crystal, symmetry, case, measured, functional, remark, result
BaSiO3, P212121, "Cr substituting for Si, 1 in 8", -, HSE06 hybrid DFT, -, "lattice constant a 4.571 Å; b 5.633 Å; cell length c 12.64 Å; ⟨dNN⟩ (dopant site, 4-fold coordination) 1.764 Å; relative variation of the volume per atom 0.562 %"
SrPt2CuSi2, P-3m1, "lead substituting for silicon, 1 out of 8", -, r2SCAN meta-GGA, -, "lattice constant a 4.211 Å; cell length c 7.326 Å; ⟨dNN⟩ (dopant site, 7-fold coordination) 2.881 Å; relative variation of the volume per atom 3.184 %"
Cd2GeAs4, Pnma, "indium substituting for cadmium, 1 out of 8", -, r2SCAN meta-GGA, -, "lattice constant a 7.330 Å; b 7.506 Å; cell length c 12.72 Å; ⟨dNN⟩ (dopant site, 4-fold coordination) 2.719 Å; relative variation of the volume per atom 0.784 %"
Hf2Sn3S10, P-3m1, -, -, r2SCAN+D3(BJ), -, lattice constant a 3.647 Å; cell length c 29.62 Å
Zn3Ga5, R-3m, "cadmium substituting for zinc, 1 out of 12", -, r2SCAN meta-GGA, -, "lattice constant a 6.268 Å; cell length c 11.97 Å; ⟨dNN⟩ (dopant site, 6-fold coordination) 2.799 Å; relative variation of the volume per atom 1.795 %"
Ti3Si5C8, P3m1, "P substituting for Si (site 1 of 5), 20% P", -, r2SCAN meta-GGA, -, "lattice constant a 3.154 Å; cell length c 20.93 Å; ⟨dNN⟩ (dopant site, 4-fold coordination) 1.882 Å; relative variation of the volume per atom -0.819 %"
MnAgZn, P4/nmm, -, -, r2SCAN meta-GGA, -, lattice constant a 2.806 Å; cell length c 10.44 Å
Co3Ni4Cu, P4mm, "rhodium substituting for cobalt (next to 8 Co and 4 Cu), x_Rh = 16.7%", -, GGA-PBEsol, -, "lattice constant a 2.469 Å; cell length c 14.11 Å; ⟨dNN⟩ (dopant site, 12-fold coordination) 2.520 Å; relative variation of the volume per atom 2.305 %"
Mg2Cd4Se5Te, P3m1, "Be substituting for Mg (next to 3 Se and 1 Te), 1 in 8", -, r2SCAN meta-GGA, -, "lattice constant a 4.325 Å; cell length c 21.20 Å; ⟨dNN⟩ (dopant site, 4-fold coordination) 2.407 Å; relative variation of the volume per atom -1.528 %"
ordered Sn0.5Ge0.5O2, Pmmm, "bismuth substituting for tin (site 2 of 2), 1 out of 6", -, r2SCAN meta-GGA, -, "lattice constant a 3.072 Å; b 6.539 Å; cell length c 6.596 Å; ⟨dNN⟩ (dopant site, 6-fold coordination) 2.123 Å; relative variation of the volume per atom 2.596 %"
Re6Cl17F, Cm, -, -, r2SCAN+rVV10, -, lattice constant a 14.45 Å; b 10.18 Å; cell length c 8.991 Å
La5Zn2Te, I4/mcm, -, -, r2SCAN meta-GGA, -, lattice constant a 8.724 Å; cell length c 12.92 Å
Sn2BiSbTe5, Cm, -, -, r2SCAN meta-GGA, -, lattice constant a 14.10 Å; b 6.296 Å; cell length c 9.980 Å; D_calc 6.378 g/cc; mean nearest-neighbour (NN) spacing 2.968 Å; conventional-cell β 134.9 °
Au3In4Sn2, P-3m1, -, -, r2SCAN meta-GGA, -, lattice constant a 4.655 Å; cell length c 11.60 Å
MnFe2Al, Fm-3m, "titanium substituting for manganese, 1 out of 8", -, r2SCAN meta-GGA, not the ground state; doubtful, "lattice constant a 5.855 Å; ⟨dNN⟩ (dopant site, 8-fold coordination) 2.541 Å; relative variation of the volume per atom 0.710 %"
Zn4SSeTe2, Pmm2, -, -, HSE06 hybrid DFT, -, lattice constant a 4.149 Å; b 8.305 Å; cell length c 5.832 Å
Y3Ag2Al7, R-3m, -, "a = 5.543, c = 26.256 Å (polycrystal, powder XRD)", r2SCAN meta-GGA, -, lattice constant a 5.536 Å; cell length c 26.24 Å
pyrite-type SnN2, -, -, a = 5.068 Å, HSE06 hybrid DFT, -, lattice constant a 5.060 Å; D_calc 7.523 g/cc; mean nearest-neighbour (NN) spacing 1.707 Å; minimum distance between any two atoms 1.466 Å
wurtzite ZnO, P63mc, "arsenic substituting for zinc, 1 out of 24", -, r2SCAN meta-GGA, -, "lattice constant a 3.252 Å; cell length c 5.221 Å; ⟨dNN⟩ (dopant site, 4-fold coordination) 2.067 Å; relative variation of the volume per atom 1.612 %"
ordered In0.625Ga0.375As, P3m1, -, -, r2SCAN meta-GGA, -, lattice constant a 8.386 Å; cell length c 6.906 Å
Ga7HgP4As4, P1, small pair separation, -, r2SCAN meta-GGA, -, lattice constant a 9.599 Å; b 9.597 Å; cell length c 9.593 Å; minimum Hg–Hg separation 3.109 Å
ordered CdS0.5Se0.5, I212121, "bismuth substituting for sulfur (site 1 of 2), 1 out of 8", -, r2SCAN meta-GGA, -, "lattice constant a 6.020 Å; b 5.989 Å; cell length c 24.59 Å; ⟨dNN⟩ (dopant site, 4-fold coordination) 2.825 Å; relative variation of the volume per atom 2.438 %"
Sc3NiC4, Immm, "tungsten substituting for scandium (8-fold site), 1 out of 12", -, r2SCAN meta-GGA, -, "lattice constant a 3.409 Å; b 4.371 Å; cell length c 11.76 Å; ⟨dNN⟩ (dopant site, 8-fold coordination) 2.315 Å; relative variation of the volume per atom -1.326 %"
Si6Ge5Sn, P-4m2, "antimony substituting for germanium (site 3 of 3), 1 out of 20", -, r2SCAN meta-GGA, -, "lattice constant a 3.988 Å; cell length c 16.91 Å; ⟨dNN⟩ (dopant site, 4-fold coordination) 2.674 Å; relative variation of the volume per atom 0.935 %"